{"formula": "FeB2", "sg": "P6/mmm", "xc": "CHGNet 0.3.0 (machine-learned potential)", "volume [Å³ per atom]": 7.3, "measured": "volume = 8.12 Å³/atom (diffraction)"}
{"formula": "Ti2CN", "sg": "P4/mmm", "case": "-0.8% uniaxial strain along [100]", "xc": "GFN1-xTB (tight binding)", "volume [Å³ per atom]": 9.5}